Formula, Symmetry, System, experiment, Theory, Computed band gap [eV]
Li₄MnCo₃O₈, R3̄m, biaxially strained by -3% in the (0001) plane, -, hybrid DFT (HSE06), 0.00
HfSe₂ (hafnium diselenide), -, "nanosheet, constrained to the HfS₂ lattice", -, hybrid DFT (HSE06), 0.66
BaSnS₂, P2₁/c, -, band gap 2.4 eV (monoclinic), DFT-PBE, 1.71
LiZnAuSn, F4̄3m, -, -, r2SCAN+SOC, 0.00
wurtzite InN, P63mc, -, band gap 0.7 eV (photoluminescence), PBEsol0, 1.32
SnAs₂O₇, P2₁/c, -, -, HSE06@PBE, 3.83
BiSc₂AlO₆, R3, constrained to the BiFe₂AlO₆ lattice, -, DFT (r2SCAN), 2.78
InGaAl₂N₄, Pm, -, -, PBE0@PBE, 3.39
YOH, Fddd, -, "YOH (fcc): optical gap 3.6 eV (film, direct allowed transitions, approximate value)", DFT-PBE, 2.21
RuNiCuAl₃, Cmcm, -, -, DFT (LDA), 0.00
alpha-mercury sulfide, -, -, "band gap 2.0 eV (hexagonal, 300 K)", LDA (VWN), 1.15
Fe₃Co₂Pt, Imma, -, -, DFT-PBE, 0.00